First-principles data

compound & symmetry & case & functional & remark & result & lab value \\
\hline
wurtzite BeO & P63mc & +2.4% biaxial strain in the (10-10) plane, other dimensions held & PBEsol & - & mean distance to the nearest neighbour 1.660 Å; shortest distance from Be to its first shell of neighbours 1.660 Å; longest distance from Be to its first shell of neighbours 1.690 Å & - \\
Pb$_{2}$ZrNbO$_{6}$ & #107 & - & SCAN & - & calculated band gap 0.00 eV & - \\
YIn$_{2}$Cu$_{3}$O$_{6}$ & #12 & +1.2% uniaxial strain along [001] & PBEsol & - & lattice constant a 5.847 Å; lattice constant b 10.10 Å; lattice constant c 6.137 Å; density 5.900 g/cm³; mean distance to the nearest neighbour 1.921 Å; shortest distance from In to its first shell of neighbours 2.194 Å & - \\
GeZnO$_{2}$ & #51 & - & rev-vdW-DF2 & - & formation energy -1.14 eV per atom & - \\
Ga$_{3}$AlN$_{4}$ & #156 & -1.6% uniaxial strain along [0001] & PBEsol & - & hole mass (harmonic mean over directions) 0.500 m_e; energy relative to the unstrained cell 3.135 meV/atom; uniaxial stress, positive in tension -5.495 GPa & - \\
Ga$_{4}$P$_{2}$AsSb & #8 & - & PBEsol & - & bulk modulus 69 GPa & - \\
Sb2SeTe2 & - & sheet, +1% uniaxial strain along a shortest lattice vector & PBEsol & - & mean distance to the nearest neighbour 2.932 Å; height between the outermost atoms 7.199 Å; shortest distance from Sb to its first shell of neighbours 2.795 Å; longest distance from Sb to its first shell of neighbours 3.137 Å; transverse strain in the plane -0.309 % & - \\
ordered MgS0.25Se0.25Te0.5 & P4/mmm & - & SevenNet-l3i5 (machine-learned potential) & without LO-TO splitting & highest zone-center phonon 272 cm⁻¹ & - \\
rock-salt NaH & - & +1.2% uniaxial strain along [001] & LDA & - & electron effective mass 0.45 electron masses & - \\
ScBiAl$_{2}$O$_{6}$ & #146 & +3% biaxial strain in the (0001) plane & PBE & - & strain normal to the (0001) plane -1.643 % & - \\
In$_{2}$Ga$_{2}$P$_{3}$Sb & #38 & - & PET-OMat-S (machine-learned potential) & - & bulk modulus 56 GPa & - \\
TbFeAl & #38 & - & PBE & - & volume 18.2 Å³ per atom & - \\
Cu & Fm-3m & - & PBE & - & density of states within about 0.2 eV of the Fermi level 0.305 states/eV per atom; mean Fermi velocity 10.89 10⁵ m/s; shear modulus (Hill average) 50.21 GPa; Young's modulus (Hill average) 134.3 GPa; elastic constant C11 172.8 GPa; elastic constant C12 120.6 GPa & shear modulus 46 GPa (99.90% pure), Young's modulus 125 GPa (annealed), C11 170 GPa (single crystal, 300 K, ultrasonic pulse-echo), C12 122 GPa (cubic, 298 K) \\
PtPdSi2 & Pmc21 & +0.75% uniaxial strain along [010] & PBE & - & longest distance from Si to its first shell of neighbours 2.842 Å; mean transverse strain -0.270 % & - \\
Na2CuClBr2 & P3m1 & - & HSE06 & - & calculated smallest direct gap 3.211 eV & - \\
spinel CoCr$_{2}$O$_{4}$ & #227 & -0.8% biaxial strain in the (001) plane & rigid-ion Morse (force field) & - & energy relative to the unstrained cell 0.981 meV/atom; mean in-plane stress, positive in tension -1.885 GPa & - \\